Simulation summary

1. BeTiIrGa (space group F-43m): PET-OMAD-S (machine-learned potential) volume 13.2 Å³/atom
2. Li₂CaAg₂P₂ (space group R3̄m), ε_biax = -0.8% in the (101̄0) plane: DFT (r2SCAN) volume 17.3 Å³/atom
3. MgY₂S₃ (space group P3̄m1): HSE03 volume 20.0 Å³/atom
4. Ni₈Zn₅HgGe₂ (space group Cmmm), ε_biax = +1.6% in the (001) plane: DFT-PBEsol volume 12.2 Å³/atom
5. LiGeP (space group P63mc): DFT (r2SCAN) volume 18.7 Å³/atom
6. Pd₈Al (space group I4/mmm): DFT (r2SCAN) volume 14.8 Å³/atom
7. BaPbAl₄O₈ (space group Pm): DFT (r2SCAN) volume 14.6 Å³/atom
8. Al₅Zn (space group Pmma): MACE-MPA-0 (machine-learned potential) volume 16.3 Å³/atom
9. TaOsAgO₆ (space group P312), ε_biax = +1% in the (0001) plane: DFT-PBEsol volume 12.5 Å³/atom
10. C₉H₃BCl₄F₂N₂ (space group P1̄), at p = 3 GPa: r2SCAN+D3(BJ) volume 11.6 Å³/atom; vs experiment: C9H3BCl4F2N2 (P-1) at ambient pressure: volume = 13.74 Å³/atom (90 K, diffraction)
11. Li₃NbO₈ (space group I4̄2m): MACE-MPA-0 (machine-learned potential) volume 11.5 Å³/atom
12. GaAl₃P₂As₂ (space group Cmm2): SevenNet-l3i5 (machine-learned potential) volume 22.1 Å³/atom
13. Y₈P₄TeSe₃ (space group Imm2), at p = 1 GPa: DFT (r2SCAN) volume 24.0 Å³/atom
14. BiVCl₆ (space group R3̄), +1% uniaxial strain parallel to [0001]: DFT (r2SCAN) volume 25.1 Å³/atom
15. Sn₄Ge₁₀SiC (space group P1), ε_biax = -2.25% in the (001) plane: DFT (r2SCAN) volume 23.1 Å³/atom
16. Heusler FeCo₂Ge (space group Fm3̄m), ε_biax = +2% in the (001) plane: CHGNet 0.3.0 (machine-learned potential) volume 11.7 Å³/atom